Computed values

We ran LAK on GdCd4O(BO3)3 (Cm) and found that its volume is 12.4 Å³ per atom. Measurements on it find a volume of 12.04 Å³/atom (293 K, diffraction). When CdSc2S4 thiospinel is calculated with vdW-DF3-opt2, the volume is 22.0 Å³ per atom. We ran r2SCAN+D3 on Cs3As (P6_3cm) and found that its volume is 46.2 Å³ per atom. Experiment gives it a volume of 46.77 Å³/atom (293 K, diffraction). When CrB-type NbB (Cmcm) is calculated with r2SCAN+rVV10, the volume is 11.4 Å³ per atom. In experiments on it, the volume is 11.39 Å³/atom (diffraction). When 1T-CrTe2 (P-3m1) is calculated with DFT-PBE, the volume is 26.3 Å³ per atom. When spinel HgCr2S4 is calculated with DFT-HSE06, the volume is 19.5 Å³ per atom. We ran HSE06+D3 on Ce2O3 (P-3m1) and found that its volume is 15.2 Å³ per atom. As measured, Ce2O3 (P321) has a volume of 15.80 Å³/atom (diffraction). When AlB2-type TbB2 is calculated with r2SCAN+D3, the volume is 12.1 Å³ per atom. In experiments on it, the volume is 12.20 Å³/atom (diffraction).